First-principles data

Q: What does PET-OMat-S (machine-learned potential) give for tetragonal V₄C (space group #141)?
A: The volume is 11.9 Å³/atom.

Task: estimate the PET-MAD-S 1.6 (machine-learned potential) result for orthorhombic Sr₂MgCu (space group #65).
Answer: volume 31.4 Å³/atom

Task: estimate the r2SCAN result for rhombohedral ordered HgS₀.₆Se₀.₂Te₀.₂ (space group #160).
Answer: volume 28.5 Å³/atom

Q: What does HISS give for orthorhombic ordered CuSn₀.₅Si₀.₅O₃ (space group #25) (remark: not the ground state)?
A: The volume is 12.6 Å³/atom.

Q: What does PET-OMat-S (machine-learned potential) give for monoclinic ZrIr₂Co (space group #12)?
A: The volume is 14.9 Å³/atom.

Task: estimate the r2SCAN result for rhombohedral TlCoF₆ (space group #148).
Answer: volume 13.4 Å³/atom

Q: What does r2SCAN give for monoclinic CsHS₃ (space group #4)?
A: The volume is 28.2 Å³/atom.

Q: What does HSE06+D3(BJ) give for hexagonal TaSe₂ (space group #187) ((0001)-plane biaxial strain: -3%)?
A: The volume is 19.3 Å³/atom.
Measurements on unstrained TaSe2 (P63/mmc) find a volume of 21.58 Å³/atom (diffraction).

Q: What does r2SCAN+SOC give for MnP-type WP (space group #62) ((010)-plane biaxial strain: +2%)?
A: The volume is 14.9 Å³/atom.
As measured, unstrained WP (Pnma) has a volume of 14.39 Å³/atom (diffraction).

Task: estimate the PET-MAD-S 1.6 (machine-learned potential) result for orthorhombic Ru₂IrZn₆Pd₃ (space group #65).
Answer: volume 13.7 Å³/atom

Q: What does PBEsol give for monoclinic MgGa₄O₇ (space group #15) (at p = 3 GPa)?
A: The volume is 12.0 Å³/atom.

Task: estimate the r2SCAN result for hexagonal Sc₃IrGa₅ (space group #189).
Answer: volume 17.4 Å³/atom

Task: estimate the HSE06 result for trigonal Al₂MoVN₄ (space group #156).
Answer: volume 8.9 Å³/atom

Task: estimate the HSE06 result for rutile PbO₂ ((110)-plane biaxial strain: +1.5%).
Answer: volume 14.2 Å³/atom
Experiment gives unstrained PbO2 (P42/mnm) a volume of 13.87 Å³/atom (diffraction).

Q: What does HSE06 give for galena (PbS) (space group Fm-3m)?
A: The volume is 26.6 Å³/atom.
When it is measured, the volume is 25.98 Å³/atom (200 K, diffraction).

Task: estimate the PBEsol result for cubic In₄Sn₄BiSb₃ (space group #215).
Answer: volume 31.6 Å³/atom

Q: What does HSE06 give for C15 TiCr₂ ((001)-plane biaxial strain: -3%)?
A: The volume is 12.6 Å³/atom.
In the lab, unstrained TiCr2 (P63/mmc) shows a volume of 14.05 Å³/atom (diffraction).

Task: estimate the PET-OMAD-S (machine-learned potential) result for trigonal ZrNi₂P₂ (space group #164).
Answer: volume 14.0 Å³/atom

Task: estimate the PET-OMAD-S (machine-learned potential) result for trigonal ordered Mg₀.₅Hg₀.₅S₀.₂₅Se₀.₇₅ (space group #156) ((10-10)-plane biaxial strain: -2%).
Answer: volume 26.1 Å³/atom

Task: estimate the TM result for KInO2 (space group Pna21).
Answer: volume 17.0 Å³/atom

Task: estimate the HSE12+SOC result for cubic AgCuSb (space group #216).
Answer: volume 19.7 Å³/atom

Task: estimate the vdW-DF3-opt1 result for tetragonal YAu₂Si₂ (space group #139).
Answer: volume 18.3 Å³/atom

Q: What does HSE06 give for Nb4Mo (space group I4/m) (+0.5% biaxial strain in the (001) plane)?
A: The volume is 17.4 Å³/atom.

Q: What does PET-MAD-S 1.6 (machine-learned potential) give for tetragonal ordered Cd₀.₅Hg₀.₅Sn₀.₅Ge₀.₅As₂ (space group #82)?
A: The volume is 26.9 Å³/atom.

Task: estimate the PBEsol result for rhombohedral Sr₂LiO₂Br (space group #166).
Answer: volume 21.4 Å³/atom

Task: estimate the PBEsol result for tetragonal HgHf₂Ti (space group #123).
Answer: volume 19.7 Å³/atom

Q: What does r2SCAN give for rhombohedral NaMgZnBO₃Br₂ (space group #146)?
A: The volume is 21.2 Å³/atom.

Task: estimate the r2SCAN result for monoclinic HfTi₂GeO₈ (space group #12).
Answer: volume 10.6 Å³/atom

Task: estimate the rVV10 result for monoclinic Sn₂PtS₃Se₃ (space group #8) (at p = 3 GPa).
Answer: volume 22.1 Å³/atom

Task: estimate the PBEsol+D3(BJ) result for tetragonal CaGaP (space group #129).
Answer: volume 21.6 Å³/atom

Task: estimate the LDA result for tetragonal ordered Ti₂Sn₀.₅Ge₀.₅AsTe₂ (space group #121) (at p = 1.5 GPa).
Answer: volume 19.2 Å³/atom

Q: What does HSE06 give for La4Ir4NiPd (space group C2/m)?
A: The volume is 21.3 Å³/atom.